Computed values

- Fe2Au in I4/mmm, #139: r²SCAN calculated density 12.20 g/cm^3, signed distance to the hull of all other phases (positive above) 86 meV/atom, E_coh 4.17 eV/atom, Fermi-level density of states 0.71 per eV per atom
- LiSi2BO6 in I-42d, #122: r²SCAN cell volume per atom 10.4 Å³/atom [experiment: LiSi2BO6 (P21): volume = 11.12 Å³/atom (diffraction)]
- NiTi(PO4)2 in P2_1/m, #11, element: O: r2SCAN+U O vacancy formation energy E_vac at the surface 4.16 eV
- K3ScF6 in C2/c, no spin: r2SCAN+rVV10 cell volume per atom 16.0 Å³/atom
- SmOBr in P4/nmm, #129: r²SCAN K0 31 GPa
- Sc7V9O24(1 1 -3) in P1, #1: r2SCAN+U anion-site hydrogen adsorption energy ΔE_ads -0.24 eV
- defect pyrochlore CsW2O6(2 1 0): r²SCAN surface energy per unit area 0.63 J m⁻²
- Sr6AlZr2Ge2TaO18 in I4/m, #87: r²SCAN calculated density 6.11 g/cm^3, signed distance to the hull of all other phases (positive above) 8 meV/atom, E_coh 6.24 eV/atom